{"compound": "MoB (molybdenum boride)", "space_group": "P-6m2", "system": "with the lattice vectors of MoC", "method": "r²SCAN", "density of states within about 0.2 eV of the Fermi level [states/eV per atom]": 0.815, "mean Fermi velocity [10⁵ m/s]": 4.629}
{"compound": "In3STe2", "space_group": "P-3m1", "method": "PBE", "density of states within about 0.2 eV of the Fermi level [states/eV per atom]": 0.454}
{"compound": "Nb2AlC MAX phase", "space_group": "P6_3/mmc", "system": "at 4 GPa", "method": "revPBE", "density of states within about 0.2 eV of the Fermi level [states/eV per atom]": 0.381}
{"compound": "rock-salt ZrN", "space_group": "Fm-3m", "system": "-2.25% biaxial strain parallel to (001), zero out-of-plane strain", "method": "PBEsol", "density of states within about 0.2 eV of the Fermi level [states/eV per atom]": 0.309, "mean Fermi velocity [10⁵ m/s]": 10.66, "Drude plasma energy (mean over directions) [eV]": 9.245, "Drude plasma energy (in the basal plane) [eV]": 9.324, "Drude plasma energy (along c) [eV]": 9.085, "resistivity times mean free path, ρλ (mean over directions) [10⁻¹⁶ Ω m²]": 6.364, "expt.": "ZrN (Fm-3m): plasma energy 8.08 eV (film, Drude-Lorentz fit to a published dielectric function), plasma energy 7.35 eV (film, 295 K, Drude-Lorentz fit to published optical spectra)"}
{"compound": "WC-type HfS", "method": "LDA", "density of states within about 0.2 eV of the Fermi level [states/eV per atom]": 0.069}
{"compound": "LaGeSi", "space_group": "P6_3/mmc", "system": "with the lattice vectors of LaCuSi", "method": "PBEsol", "density of states within about 0.2 eV of the Fermi level [states/eV per atom]": 0.720, "Drude plasma energy (mean over directions) [eV]": 6.110, "Drude plasma energy (in the basal plane) [eV]": 6.534, "Drude plasma energy (along c) [eV]": 5.160, "resistivity times mean free path, ρλ (mean over directions) [10⁻¹⁶ Ω m²]": 8.461, "resistivity times mean free path, ρλ (in the basal plane) [10⁻¹⁶ Ω m²]": 7.706}
{"compound": "B2 LuAu", "space_group": "Pm-3m", "system": "biaxial ε∥ = -1.5%, (001) plane", "method": "PBEsol", "density of states within about 0.2 eV of the Fermi level [states/eV per atom]": 0.481, "mean Fermi velocity [10⁵ m/s]": 7.066, "Drude plasma energy (mean over directions) [eV]": 5.947, "Drude plasma energy (in the basal plane) [eV]": 5.888, "Drude plasma energy (along c) [eV]": 6.062, "resistivity times mean free path, ρλ (mean over directions) [10⁻¹⁶ Ω m²]": 11.20}
{"compound": "Ti-Ag compound Ti2Ag", "space_group": "I4/mmm", "method": "PBE", "density of states within about 0.2 eV of the Fermi level [states/eV per atom]": 0.731, "mean Fermi velocity [10⁵ m/s]": 3.194, "Drude plasma energy (mean over directions) [eV]": 3.855, "Drude plasma energy (in the basal plane) [eV]": 3.557, "Drude plasma energy (along c) [eV]": 4.391, "resistivity times mean free path, ρλ (mean over directions) [10⁻¹⁶ Ω m²]": 13.81}
{"compound": "hexagonal MoP", "system": "uniaxial ε_[0001] = +1.6%, ε⊥ = 0", "method": "PW91", "density of states within about 0.2 eV of the Fermi level [states/eV per atom]": 0.407, "mean Fermi velocity [10⁵ m/s]": 5.981, "energy relative to the unstrained cell [meV/atom]": 5.488, "uniaxial stress, positive in tension [GPa]": 7.054}
{"compound": "cubic ZrC", "method": "PBEsol", "density of states within about 0.2 eV of the Fermi level [states/eV per atom]": 0.153, "mean Fermi velocity [10⁵ m/s]": 5.600, "shear modulus (Hill average) [GPa]": 170.9, "Young's modulus (Hill average) [GPa]": 413.3, "elastic constant C11 [GPa]": 499.0, "elastic constant C12 [GPa]": 105.7, "expt.": "shear modulus 173 GPa (298 K), Young's modulus 390 GPa (293 K), C11 472 GPa (cubic, single crystal, 298 K), C12 98.7 GPa (single crystal, 298 K, carbon-deficient, ZrC0.89 to ZrC0.94)"}
{"compound": "Nb3Sb (niobium antimonide)", "space_group": "Pm-3n", "method": "r²SCAN", "remark": "doubtful", "density of states within about 0.2 eV of the Fermi level [states/eV per atom]": 0.428}
{"compound": "Ba", "space_group": "Im-3m", "system": "at 4.5 GPa", "method": "PBEsol", "remark": "doubtful", "density of states within about 0.2 eV of the Fermi level [states/eV per atom]": 1.096}